First-principles data

EuCuGa$_{3}$ (I4mm, tetragonal) by PET-OMat-S (machine-learned potential) (remark: not the ground state) → atomic volume 19 Å^3/atom [lab value: volume = 19.39 Å³/atom (293 K, diffraction)]
Ta4SiSe8 (F-43m), (001) surface, 10.3 Å film by r²SCAN → computed band gap E$_{g}$ 0.3 eV
IrNi2CuAl4 (Pmm2), neutral Ni vacancy (site 2 of 4), 32-atom cell by r²SCAN → electronic density of states near the Fermi level (within about 0.4 eV) 0.306 states/eV per atom
Rh2Pd (P-3m1), (0001) surface, 19.8 Å film by HISS+SOC → electron work function 4.9 eV
TiAl12 (Im-3), (001) surface, 3.8 Å film by LDA (remark: doubtful: it includes the strain energy of another functional's geometry) → surface energy σ 1.3 J m-2
ZnTe (zinc telluride), Sn$_{\mathrm{Zn}}$ defect, 1 out of 16 by r²SCAN → computed maximum gap around the Fermi energy 0.843 eV, computed HOMO-LUMO energy gap ΔE$_{HL}$ 0.843 eV [lab value: undoped ZnTe (zincblende, F-43m): band gap = 2.3 eV]
Sc5SiSe3S (Cm) by AM05 → electronic density of states near the Fermi level (within about 0.4 eV) 0.469 states/eV per atom
VTlF2, (11-20) film, about 10 Å thick (on the ordered crystal's own axes) by r²SCAN → electronic density of states near the Fermi level (within about 0.2 eV) 0.183 states/eV per atom, spin polarization near the Fermi level 29.91 %, max. atomic spin moment m$_{s}$ 2.430 μB